With r²SCAN, we obtain for the (0001) surface of NaTi3P4 [R-3m] a WF of 1.80 eV. Calculations on cubic Laves phase SrPd2 [Fd-3m] with r²SCAN yield an E_form of -0.66 eV/atom. Calculations on BaLa4InN4 [Cmmm] with GGA-PBE yield a total magnetic moment per atom of 0.00 μ_B/atom. With VASP (PBEsol with hybrid band edges), we obtain for GaSb with 33% AlSb, doped with 10^16.6 cm⁻³ Mg, grown at 700 °C with anion share 0.5 a log10 of the hole concentration in cm⁻³ of 16.84, a log₁₀ of the solubility C_sol in cm⁻³ of 19.24 and a chemical potential excess over saturation of -0.782 eV. With r²SCAN+rVV10, we obtain for the SrBi2O6 (0001) surface [P-31m] a depth of the valence band maximum below the vacuum level in semilocal DFT of 5.75 eV and an EA (semi-local DFT) of 3.97 eV. With LDA against the same mixture, we obtain for B82 Ni2In (compare: mixture) a LDA decomposition energy (compound minus competing-phase mixture) of 96 meV/atom. Calculations on K2PdF4 [C2/m] with HSE yield a computed electronic band gap of 4.37 eV. With HSE, we obtain for CuI [P4/nmm] a computed electronic band gap of 2.92 eV. In the lab, CuI (F-43m) shows a band gap of 3.0 eV. Calculations on Lu2OF4 [Pmma] with r²SCAN yield an E_form of -4.17 eV/atom. With r²SCAN+rVV10, we obtain for β-BeO a volume of 7.1 Å³/atom. In the lab, it shows a volume of 6.97 Å³/atom (diffraction). With r²SCAN, we obtain for RuIr2 [P6_3/mmc] a volume of 14.0 Å³/atom. With VASP (PBEsol with hybrid band edges), we obtain for SnSe with Na impurities at 10^19.58 cm⁻³, grown at 520 °C under conditions corresponding to 1 on a scale from anion-poor (0) to anion-rich (1) a log10 of the hole concentration in cm⁻³ of 19.60, a log10 of the number of compensating elementary charges per cm³ of 14.89 and a chemical potential excess over saturation of -0.187 eV.